Calculated properties

compound & symmetry & system & method & V/N [Å³ per atom] & experiment \\
\hline
PtNi₃GeSi & No. 156 & - & TPSS & 12.5 & - \\
Fe5ZnO8 & F-43m & +2.4% uniaxial strain along [110] & DFT-PBE & 10.9 & - \\
AgCrMo₂O₈ & No. 15 & - & PBE+U & 11.9 & - \\
HgZnSeTe & R3m & - & PBE+D3 & 23.3 & - \\
TiGeO₄ & No. 65 & - & PBEsol+U & 10.0 & - \\
SiGe₅N₈ & No. 6 & - & DFT-PBEsol & 12.2 & - \\
CoAl & No. 166 & - & rev-vdW-DF2 & 12.1 & - \\
TaSi & No. 225 & - & optB88-vdW & 17.1 & - \\
Pb2SSe & R-3m & -0.5% uniaxial strain along [1-100] & DFT (LDA) & 26.1 & - \\
CuInTe₂ & No. 122 & biaxially strained by -0.75% in the (100) plane & SevenNet-l3i5 (machine-learned potential) & 31.1 & unstrained CuInTe2 (I-42d): volume 29.33 Å³/atom (diffraction) \\
SiGe₃O₈ & No. 5 & +2% [100] uniaxial strain & DFT-PBEsol & 14.9 & - \\
AgCuPdSn & No. 160 & - & DFT-r2SCAN & 16.3 & - \\
Na5LiS6 & Amm2 & -1.5% biaxial strain in the (001) plane & DFT-PBE & 21.6 & - \\
Sr2HfTiO6 & I4/m & -1% biaxial strain in the (001) plane & SevenNet-l3i5+D3(BJ) (machine-learned potential) & 12.7 & - \\
Mo₃Ru₃Co & No. 160 & - & PET-OMat-S (machine-learned potential) & 14.3 & - \\
Sc₂GaAlO₆ & No. 8 & -2% [010] uniaxial strain & r²SCAN+D3(BJ)-ATM & 10.8 & - \\
HgCdSe₂ & No. 156 & - & DFT-PBE & 31.0 & - \\
Hf2ZrMoN4 & P-6m2 & P-6m2 order with 14% unlike pairs & PET-OMAD-S (machine-learned potential) & 11.4 & - \\
MgCdPbGeO₆ & No. 146 & - & PET-OMat-S (machine-learned potential) & 12.1 & - \\
Fe₂GeS₂Se & No. 7 & -0.8% [001] uniaxial strain & DFT-PBEsol & 14.0 & - \\
Al₂PAs & No. 160 & biaxially strained by +1.5% in the (0001) plane & DFT-PBEsol & 22.1 & - \\
HgO & No. 154 & - & MACE-MPA-0+D3(BJ) (machine-learned potential) & 16.8 & HgO (Imm2): volume 16.13 Å³/atom (diffraction) \\
LiAgH2O2 & Pma2 & - & DFT-PBEsol & 9.2 & - \\
YMnC & P4/nmm & - & PET-OMat-S (machine-learned potential) & 15.0 & - \\
Ti2TaNbSi2Ge2 & Pmm2 & -1% biaxial strain in the (010) plane & DFT-PBE & 15.7 & - \\
Ta₆CN₂ & No. 149 & - & DFT-PBEsol & 13.2 & - \\
Ta₂NbN₃ & No. 174 & biaxially strained by -0.5% in the (0001) plane & SevenNet-l3i5 (machine-learned potential) & 11.6 & - \\
Y3CeO4 & Amm2 & at 15 GPa & SevenNet-l3i5 (machine-learned potential) & 16.6 & - \\
TeO3 & R-3c & - & PET-OMat-S (machine-learned potential) & 12.2 & volume 11.35 Å³/atom (diffraction) \\
TiCr6Sn6 & Cmmm & - & DFT-PBE & 17.9 & - \\
KLiMn₃O₆ & No. 5 & at p = 12 GPa & DFT-PBEsol & 10.3 & - \\
MgPbZrHfO6 & I-4 & - & MACE-MPA-0+D3(BJ) (machine-learned potential) & 13.0 & - \\